DFT results

| formula | symmetry | case | theory | remark | volume per atom [Å^3/atom] | observed |
|---|---|---|---|---|---|---|
| trigonal BaAl2Hf2O8 | P-3, #147 | - | LAK | - | 17.7 | - |
| tetragonal MnPtAu2 | P4/mmm, #123 | - | r²SCAN | not the ground state | 16.2 | - |
| TaPt7 | C2/m | - | r²SCAN | - | 15.5 | - |
| Sn3Ge2Si | P3m1 | +0.75% biaxial strain in the (0001) plane | r²SCAN | - | 28.7 | - |
| CdSe | P42/mnm | +3% biaxial strain in the (100) plane | HSE06 | - | 30.9 | unstrained CdSe (P63mc): volume 28.05 Å³/atom (diffraction) |
| monoclinic Ga5N3As2 | C2, #5 | - | r²SCAN | - | 15.2 | - |
| monoclinic PtCu5 | C2/m, #12 | - | r²SCAN | - | 12.3 | - |
| CuPbS3 | P21/m | - | r2SCAN+rVV10 | doubtful: the cell's symmetry or starting geometry may have kept it from a lower structure | 24.6 | - |
| monoclinic Ga2AlB2As5 | Cm, #8 | +0.5% isotropic strain within the (010) plane | PBEsol | - | 19.0 | - |
| rhombohedral Rb3SbF6 | R3, #146 | - | SevenNet-l3i5 (machine-learned potential) | - | 22.0 | - |
| orthorhombic Co7LiCu4 | Pmm2, #25 | - | PBEsol | - | 10.8 | - |
| rhombohedral Sc2Ti2Ir3 | R-3m, #166 | -1.5% [1-100] uniaxial strain | PBEsol | - | 17.0 | - |
| tetragonal MgZrIrRh | P-42m, #111 | - | PBEsol | - | 16.0 | - |
| cubic CuNb | Pm-3m, #221 | - | PBEsol | - | 14.7 | - |
| Ti2VMoC4 | C2/m | - | PBEsol | - | 9.6 | - |
| trigonal RuIrCo | P3m1, #156 | at p = 12 GPa | LAK | doubtful | 13.1 | - |